Al<sub>5</sub>Sb<sub>3</sub>Se<sub>3</sub> [Pmm2] was studied in HSE06 hybrid DFT, where its calculated direct band gap equals 1.495 eV.

Within HSE06 hybrid DFT, InNaSe<sub>2</sub> [P-3m1] is found to have a calculated direct band gap of 2.084 eV.

In experiments on SrNb2O6 (P21/c), the band gap is 4.18 eV (powder, UV-vis diffuse reflectance absorption edge). Within HSE06 hybrid DFT, SrNb<sub>2</sub>O<sub>6</sub> (strontium metaniobate) [C2/m] is found to have a calculated direct band gap of 5.286 eV.

Experiment gives BeSe (zincblende, F-43m) a smallest direct gap of 5.5 eV (direct gap at zone centre). BeSe (beryllium selenide) [P-3m1] was studied in r²SCAN+rVV10, where its calculated direct band gap equals 4.716 eV.